First-principles data

Q: What does HSE06+D3 give for an atomically thin sheet of InGa₂Te₂Se in Cm (1L)?
A: The computed minimum direct band gap is 2.134 eV.

Q: What does HISS+SOC give for a (010)-oriented ordered InP₀.₅Sb₀.₅ surface in Ima2 (thickness t = 11.0 Å)?
A: The computed minimum direct band gap is 1.191 eV.

Task: estimate the LDA result for an atomically thin sheet of AsSeCl in P3m1 (layer count 2).
Answer: computed minimum direct band gap 0.930 eV

Q: What does HSE06+D3 give for an atomically thin sheet of ScSe₂ in P1̄ (layer count 3)?
A: The computed minimum direct band gap is 2.602 eV and the hole effective mass mh* harmonically averaged over directions is 1.174 m_0.

Task: estimate the HISS result for a (112̄0)-oriented In₄NP₃ surface in P3m1 (thickness t = 10.0 Å).
Answer: computed minimum direct band gap 1.559 eV

Q: What does SOGGA give for a (112̄0)-oriented CaSn₂Te₃ surface in P3̄m1 (thickness t = 4.5 Å)?
A: The computed minimum direct band gap is 1.737 eV.

Q: What does TASK give for a (100)-oriented Ba₂CdAsBi surface in Cmc2₁ (thickness t = 4.7 Å) (remark: doubtful)?
A: The computed minimum direct band gap is 1.725 eV.

Task: estimate the HSE06+D3 result for a sheet of Ge2PtSe2Te2 in C2/m (3 layers).
Answer: computed minimum direct band gap 0.944 eV

Q: What does LDA give for the (100) surface of Tl2ZnSiTe4 in I-42m (4.2 Å film)?
A: The computed minimum direct band gap is 0.709 eV.

Task: estimate the rev-vdW-DF2 result for a (010)-oriented RuPSe surface in P2₁/c (thickness t = 5.9 Å).
Answer: computed minimum direct band gap 0.284 eV

Q: What does HSE06 give for a (100)-oriented Zn₃SSeTe surface in Imm2 (thickness t = 4.0 Å)?
A: The computed minimum direct band gap is 2.821 eV.

Q: What does HISS give for a (112̄0)-oriented SnSi₃CGe₃ surface in R3m (thickness t = 7.6 Å)?
A: The computed minimum direct band gap is 0.658 eV.

Task: estimate the HSE12s result for a (010)-oriented MgZn₂Te₃ surface in Cc (thickness t = 19.8 Å).
Answer: computed minimum direct band gap 2.749 eV

Q: What does HSEsol give for monoclinic sodium metathioantimonite?
A: The computed minimum direct band gap is 1.547 eV.
As measured, NaSbS2 (alloy, Fm-3m) has a smallest direct gap of 2.0 eV (film, optical absorption).

Task: estimate the BEEF-vdW result for a (100)-oriented Sr₂Ca₂Bi₂S surface in I4/mmm (thickness t = 5.2 Å).
Answer: computed minimum direct band gap 0.892 eV

Q: What does HSE06+D3(BJ) give for an atomically thin sheet of CaThI₆ in C2/m (layer count 2)?
A: The computed minimum direct band gap is 3.714 eV.

Q: What does PBEsol give for a (112̄0)-oriented In₂GaPSb₂ surface in P3m1 (thickness t = 8.7 Å)?
A: The computed minimum direct band gap is 0.903 eV.

Task: estimate the HSE12 result for the (001) surface of FeSeS in P213 (11.0 Å film).
Answer: computed minimum direct band gap 3.225 eV

Task: estimate the HISS result for the (110) surface of KVCl6 in F-43m (13.6 Å film).
Answer: computed minimum direct band gap 2.475 eV

Task: estimate the LDA result for the (100) surface of Pb2OF2 in P42/nmc (12.3 Å film).
Answer: computed minimum direct band gap 3.259 eV

Task: estimate the HSE06@PBE result for ordered GaP₀.₂As₀.₈ in Imm2.
Answer: computed minimum direct band gap 1.496 eV
Experiment gives GaP0.2As0.8 (alloy, F-43m) a band gap of 1.62 eV (300 K).

Task: estimate the HSE06+D3 result for an atomically thin sheet of InGeS₃ in P3̄1m (layer count 2).
Answer: computed minimum direct band gap 2.921 eV

Q: What does HSE06 give for a (0001)-oriented Ba₃AlN₃ surface in P6₃/m (thickness t = 11.1 Å)?
A: The computed minimum direct band gap is 1.477 eV.

Q: What does GAM give for a (010)-oriented ordered Cd₀.₂₅Zn₀.₇₅S surface in Cm (thickness t = 5.8 Å)?
A: The computed minimum direct band gap is 2.674 eV.
Measurements on Cd0.25Zn0.75S (alloy, P63mc) find a band gap of 3.2 eV (film, optical absorption).

Task: estimate the HSE06+D3 result for a sheet of Al2Te5 in C2/m (2 layers).
Answer: computed minimum direct band gap 1.925 eV

Q: What does N12-SX give for a (100)-oriented Ba₂SbSnP surface in P2₁/m (thickness t = 14.7 Å)?
A: The computed minimum direct band gap is 0.773 eV.

Q: What does r²SCAN give for a (110)-oriented alpha-sodium vanadium trioxide surface (thickness t = 13.8 Å)?
A: The computed minimum direct band gap is 3.211 eV.
In experiments on bulk NaVO3 (C2/c), the band gap is 3.1 eV (powder, 295 K, diffuse reflectance).

Q: What does r2SCAN+SOC give for a (001)-oriented Rh₂WO₆ surface in P4₂/mnm (thickness t = 4.5 Å) (remark: doubtful: the gap is so narrow that the bands may be crossed or inverted)?
A: The computed minimum direct band gap is 0.106 eV.

Q: What does HSE06 give for RbNaS in P4/nmm?
A: The computed minimum direct band gap is 3.443 eV.

Task: estimate the HSE06 result for the (001) surface of CsTlF2 in C2/m (16.2 Å film).
Answer: computed minimum direct band gap 4.941 eV

Task: estimate the r²SCAN result for InGa4As2Sb3 in I-4m2 (remark: doubtful: the gap is so narrow that the bands may be crossed or inverted).
Answer: computed minimum direct band gap 0.108 eV

Task: estimate the r²SCAN result for the (010) surface of PbSn2Te3 in Immm (15.9 Å film).
Answer: computed minimum direct band gap 0.660 eV